According to DFT-HSE06, gallium aluminum nitride (Ga₂AlN₃) [No. 156] (uniaxial strain ∥ [0001]: -1.5%) has a calculated minimum direct band gap of 3.751 eV. Measurements on Ga2AlN3 (alloy, P63mc) find a band gap of 4.09 eV (film, photoluminescence peak).
At the DFT (LDA) level, Ag2ZnSiSSe3 [Cm] (-2.4% biaxial strain in the (100) plane, other dimensions held) shows an E_strain of 13.23 meV atom⁻¹ and a direction-averaged in-plane stress σip (positive for tension) of -4.080 GPa.